Computed values

HISS+SOC gives Ag3PdLa4 in Pmm2 (-0.75% (001) biaxial strain) a volume of 28.6 Å³/atom.
r2SCAN+rVV10 predicts that Pb3Si in Pmma has a density of states within about 0.2 eV of the Fermi level of 0.233 states/eV per atom.
B3LYP predicts that In2GaN3 in Imm2 has a calculated smallest direct gap of 1.397 eV and a median energy of the optical transitions of 7.002 eV.
HSE06+D3 predicts that C7H16F3NO3S in P-1 (pressure: 1 GPa) has a lattice constant a of 7.518 Å, a lattice constant b of 8.360 Å, a lattice constant c of 8.613 Å, a density of 1.543 g/cm³, a mean distance to the nearest neighbour of 1.160 Å and a shortest distance from S to its first shell of neighbours of 1.427 Å. Experiment gives C7H16F3NO3S (P-1) a = 7.907, b = 8.817, c = 8.921 Å (single crystal, 173 K, single-crystal X-ray diffraction, on the paper's own axes).
r²SCAN gives LaCsTe2 in P6_3/mmc an electron effective mass of 0.58 m_e.
r²SCAN gives InScY2Na4S8 in C2/m (under biaxial strain of +3% in the (100) plane, other dimensions fixed) a calculated smallest direct gap of 1.589 eV.
r²SCAN gives IrCr2 in Fd-3m (-0.5% (001) biaxial strain) a density of states within about 0.2 eV of the Fermi level of 0.675 states/eV per atom, an energy relative to the unstrained cell of 0.957 meV/atom and a mean in-plane stress, positive in tension of -2.560 GPa.
r²SCAN gives Al3Au2IrHf3 in P-62m a volume of 17.7 Å³/atom.
optPBE-vdW predicts that MoPt3Ni in C2/c has a calculated band gap of 0.00 eV.
mBJ gives MoCl6 in P-31m a calculated smallest direct gap of 1.680 eV.
MACE-MPA-0 (machine-learned potential) predicts that AgCu4Ir in P3m1 has an elastic constant C44 of 37.35 GPa, a Poisson's ratio (Hill average) of 0.346, a longitudinal speed of sound in a polycrystal of 4.307 km/s, a transverse speed of sound in a polycrystal of 2.091 km/s and an elastic Debye temperature of 293.0 K.
GGA-PBEsol gives H4FeO2Cl2 in C2/m (+1.5% uniaxial strain along [001]) (remark: doubtful) an energy relative to the unstrained cell of 0.179 meV/atom.